Th3UC4 (P4/mmm) | r²SCAN+rVV10 | formation energy -0.36 eV per atom
WSb6O12 (R-3) | HSE | computed least direct gap 3.59 eV | computed band gap with spin-orbit coupling 3.43 eV
Mg27Te16Se7S4 (R3m) | r²SCAN+rVV10 | shear modulus 15 GPa | Young's modulus 41 GPa
Li2ZnGeC6(0001) slab (P-6m2) | r²SCAN | surface energy 0.06 J/m²
Sc2Te (P4/nmm) | r²SCAN (remark: the magnetic order is undecided) | largest atomic moment 0.47 μB | magnetisation 0.00 T | size of the spin polarisation at Fermi level 0.00 % | lead of parallel spins over the best other order -4 meV per magnetic atom
Ca2Sb2O7 (P2_1) | HSE | volume 12.9 Å³ per atom; vs measured: Ca2Sb2O7 (Fd-3m): volume = 12.27 Å³/atom (diffraction)
TaW3C4 (P-6m2) | r²SCAN | density 15.19 g/cm³ | energy above competing phases 118 meV/atom | cohesive energy 7.98 eV/atom | states at Fermi level 0.33 per eV per atom
Al39HfN40 (Cm), point defect Vac_N[0] | r²SCAN | change of the net moment by a vacancy 1 μB
CuGa4As3S2 (I-4m2) | r²SCAN | formation energy -0.53 eV per atom
ScCoP (Pnma) | r²SCAN | bulk modulus 154 GPa
Ca2BeZn3P4 (P-3m1) | evGW0 | computed band gap 1.77 eV
Ga14Se19 (C2) | r²SCAN+rVV10 | bulk modulus 32 GPa